{"compound": "ZrS2", "space_group": "P63mc", "system": "+1% biaxial strain in the (0001) plane", "method": "r²SCAN+rVV10", "volume [Å³/atom]": 23}
{"compound": "Pt2Cu2Ga", "space_group": "R-3m", "method": "HISS", "density of states within about 0.2 eV of the Fermi level [states/eV per atom]": 0.390}
{"compound": "scandium niobate", "space_group": "P-4m2", "experimental value": "ScNbO4 (P2/c): optical gap 4.8 eV (from a fit with excitons, not a Tauc plot, at room temperature, by diffuse reflectance, on a powder)", "method": "evGW0@r²SCAN", "computed band gap [eV]": 3.2}
{"compound": "AgCu3S2", "space_group": "R-3m", "method": "r2SCAN meta-GGA", "density [g/cm³]": 6.314, "mean distance to the nearest neighbour [Å]": 2.385, "lattice constant a [Å]": 3.849, "lattice constant c [Å]": 22.31, "mean distance from the Ag site to its 8 nearest neighbours [Å]": 2.866}
{"compound": "ordered Ta0.5Nb0.5Ir5", "space_group": "C2/m", "method": "GGA-PBEsol", "lowest optical phonon at the zone centre (negative if imaginary) [cm⁻¹]": 102.0}
{"compound": "YScCu2O4", "space_group": "P-3m1", "system": "-2.4% biaxial strain parallel to (0001)", "method": "mBJ", "mean electron effective mass [m_e]": 1.19}
{"compound": "ZnGa2GeO6", "space_group": "P4/mmm", "method": "DFT-LDA", "density of states within about 0.2 eV of the Fermi level [states/eV per atom]": 0.400}
{"compound": "FeSi", "space_group": "P21/c", "experimental value": "FeSi (phase not stated): saturation moment per atom 0.1 μB (5 K, disordered alloy, per Fe atom, magnetisation measurements)", "method": "DFT-LDA", "net magnetic moment [μB/atom]": 0.4}
{"compound": "V3Ge", "space_group": "Pm-3n", "system": "keeping the V3Sn lattice", "method": "WC", "density of states within about 0.2 eV of the Fermi level [states/eV per atom]": 1.658}
{"compound": "CoNiGe2Si2", "space_group": "R3m", "system": "at 2.5 gigapascals", "method": "r2SCAN meta-GGA", "volume [Å³/atom]": 14}
{"compound": "ZrAu4", "space_group": "I4/m", "system": "+2% biaxial strain in the (001) plane", "method": "HSE06 hybrid DFT", "computed band gap [eV]": 0.0}
{"compound": "Hf2SnS2Se4", "space_group": "P3m1", "system": "at 2 gigapascals", "method": "OFR2", "mean electron effective mass [m_e]": 0.43}
{"compound": "SrEuAu4Sn4", "space_group": "P4mm", "method": "r2SCAN meta-GGA", "formation energy [eV/atom]": -0.6}
{"compound": "Al4CN2O", "space_group": "I-42m", "method": "B3LYP", "volume [Å³/atom]": 11}
{"compound": "SrCa2N2", "space_group": "P-3m1", "method": "RPA@r²SCAN", "formation energy [eV/atom]": -0.7}
{"compound": "Ti2Ir4Ni2B", "space_group": "I4/mmm", "method": "GGA-PBEsol", "lowest optical phonon at the zone centre (negative if imaginary) [cm⁻¹]": 75.97}
{"compound": "ordered MnGa0.5Al0.5", "space_group": "P4/mmm", "method": "GGA-PBEsol", "volume [Å³/atom]": 12}
{"compound": "molybdenum tetrabromide", "space_group": "C2/m", "system": "ε = +1.6% along [001], all other strain components zero", "method": "optPBE-vdW", "computed band gap [eV]": 0.0}
{"compound": "Be3Hg3SeTe5", "space_group": "P3m1", "method": "r2SCAN meta-GGA", "volume [Å³/atom]": 28}
{"compound": "HfNbTaTiC4", "space_group": "P-1", "system": "-0.8% biaxial strain parallel to (100)", "method": "r2SCAN meta-GGA", "density of states within about 0.4 eV of the Fermi level [states/eV per atom]": 0.273, "energy relative to the unstrained cell [meV/atom]": 2.816, "mean in-plane stress, positive in tension [GPa]": -5.103}
{"compound": "ordered SnS1.2Te0.8", "space_group": "P3m1", "system": "-0.8% biaxial strain parallel to (0001)", "method": "TM", "computed band gap [eV]": 0.0}
{"compound": "Sn3Zn2SeTe4", "space_group": "R3m", "method": "GGA-PBEsol", "formation energy [eV/atom]": -0.3}
{"compound": "Cs6TaNbTe8", "space_group": "P-43m", "method": "GGA-PBEsol", "hole mass (harmonic mean over directions) [m_e]": 1.031, "elastic constant C11 [GPa]": 25.52, "elastic constant C12 [GPa]": 3.35, "elastic constant C44 [GPa]": -3.63, "median energy of the optical transitions [eV]": 4.031}
{"compound": "Y4SeTe2", "space_group": "R-3m", "method": "MACE-MPA-0 (machine-learned potential)", "volume [Å³/atom]": 29}